When HfNb2Se6 [P-31m] is calculated with HSE06+D3(BJ), the calculated VBM–CBM gap is 0.00 eV.

When ZnInGaSe2STe [P1] is calculated with DFT (r2SCAN), the electron effective mass is 0.17 mₑ.

When Ag5BrI4 [I4/mmm] (biaxial ε_∥ = +2%, (110) plane) is calculated with HLE17, the calculated VBM–CBM gap is 2.09 eV.

When K6Hg3O [C2/m] is calculated with DFT (r2SCAN) (remark: without LO-TO splitting), the ω_max(Γ) is 285 cm⁻¹.

When Mg2AuSn [P4/mmm] is calculated with DFT (LDA) (remark: doubtful), the density of states within about 0.2 eV of the Fermi energy is 0.311 states/eV per atom.

When AgGaGeSe4 [I-4] (+1.2% [100] uniaxial strain) is calculated with DFT-PBEsol, the cell volume per atom is 24.5 A^3/atom.

We ran hybrid DFT (HSE06) on BSi2P [I-42d] (+2.4% uniaxial deformation along [100], cell otherwise fixed) and found that its calculated direct band gap is 0.954 eV.

When HfAu4 [I4/m] (+0.5% [001] uniaxial strain) is calculated with DFT (r2SCAN) (remark: without LO-TO splitting), the ω_max(Γ) is 137 cm⁻¹.

We ran DFT-PBEsol on wurtzite CdSe [P63mc] (under +1.12% shear between [1-100] and [0001]) and found that its strain-induced change in total energy is 0.142 meV atom⁻¹ and its σ_shear is 0.144 GPa.

We ran r2SCAN+D3(BJ)-ATM on Cs2MgI2Cl2 [I4/mmm] (-0.75% uniaxial strain along [100]) (remark: without LO-TO splitting) and found that its ω_max(Γ) is 217 cm⁻¹.

When hexagonal ZrO [P-62m] is calculated with TM, the formation enthalpy is -2.82 eV per atom.

We ran r2SCAN+rVV10 on TaNbCo2Si2 [P-4m2] (biaxial ε_∥ = +0.75%, (001) plane) and found that its strain-induced change in total energy is 2.014 meV atom⁻¹ and its mean in-plane normal stress in the tension-positive convention is 3.008 GPa.

We ran MACE-MPA-0 (machine-learned potential) on Li3AlGa2O6 [P-31m] and found that its cell volume per atom is 9.1 A^3/atom.

In experiments on CdO (Fm-3m) at ambient pressure, the volume is 12.95 Å³/atom (diffraction). When CdO [F-43m] (under 3 GPa pressure) is calculated with optB88-vdW, the cell volume per atom is 16.5 A^3/atom.

When V2In [I4/mmm] is calculated with DFT (r2SCAN), the cell volume per atom is 15.9 A^3/atom.

When Zn3Te2O [Cmc21] is calculated with PET-MAD-S 1.6 (machine-learned potential), the orientation-averaged phonon thermal conductivity at 300 K is 6.328 W m-1 K-1 and the κ_l,avg (300 K, no isotope scattering) is 6.505 W m-1 K-1.